Simulation summary

cubic NiZnP (space group F-43m, no. 216) / r2SCAN+rVV10 / volume: 13.4 Å³/atom
triclinic NiGeRuO5 (space group P-1, no. 2) / r2SCAN+U / volume: 10.2 Å³/atom
trigonal NiMnTe3 (space group P-3, no. 147) / r2SCAN+rVV10 / volume: 26.4 Å³/atom
monoclinic BaYCuO3 (space group C2/m, no. 12) / r2SCAN meta-GGA / volume: 17.5 Å³/atom
triclinic AgAuCF6 (space group P-1, no. 2) / r2SCAN+rVV10 / volume: 13.7 Å³/atom
orthorhombic ZnGe2P2 (space group F222, no. 22) / r2SCAN+rVV10 / volume: 20.3 Å³/atom
Sc4As2S3 (space group P-1) / r2SCAN+rVV10 / volume: 21.0 Å³/atom
Cu2VO5 (space group Pnnm) / HSE06 hybrid DFT / volume: 13.4 Å³/atom
Co3RhSi2 (space group Pmn21) / r2SCAN meta-GGA / volume: 11.3 Å³/atom
cubic Zn3InGaN4 (space group P-43m, no. 215) / r2SCAN meta-GGA / volume: 12.9 Å³/atom
monoclinic Bi2Pa2NpHfO12 (space group Pm, no. 6) / HSE06 hybrid DFT / volume: 13.2 Å³/atom
triclinic CaNb2S6 (space group P1, no. 1) / r2SCAN meta-GGA / volume: 21.9 Å³/atom
orthorhombic ordered ZnTe0.5S0.5 (space group Pmn2_1, no. 31) / r2SCAN+rVV10 / volume: 23.4 Å³/atom
orthorhombic Y4Co18NiOs (space group Imm2, no. 44) / r2SCAN meta-GGA / volume: 14.0 Å³/atom
rhombohedral MgAl2O4 (space group R3m, no. 160) / r2SCAN meta-GGA / volume: 9.7 Å³/atom [measured: MgAl2O4 (Fd-3m): volume = 9.45 Å³/atom (diffraction)]
tetragonal FeCoAu2 (space group P4mm, no. 99) / r2SCAN meta-GGA / volume: 14.5 Å³/atom
LiMnVO4 (space group Pnma) / r2SCAN+U+rVV10 / volume: 11.3 Å³/atom [measured: LiMnVO4 (Cmcm): volume = 11.45 Å³/atom (297 K, diffraction)]
orthorhombic YVI5 (space group Cmcm, no. 63) / r2SCAN+U+rVV10 / volume: 39.7 Å³/atom
monoclinic ZrNb2O5 (space group P2_1/c, no. 14) / r2SCAN+rVV10 / volume: 11.2 Å³/atom
orthorhombic CuBS2 (space group C222, no. 21) / r2SCAN meta-GGA / volume: 14.1 Å³/atom
GeTcS3 (space group P21/c) / vdW-DF-cx / volume: 18.5 Å³/atom
cubic PdGaAl (space group F-43m, no. 216) / r2SCAN meta-GGA / volume: 17.1 Å³/atom
tetragonal VNiSi2 (space group I4/mmm, no. 139) / r2SCAN meta-GGA / volume: 11.9 Å³/atom
orthorhombic Ag2PtZrO5 (space group Pnma, no. 62) / r2SCAN meta-GGA / volume: 13.0 Å³/atom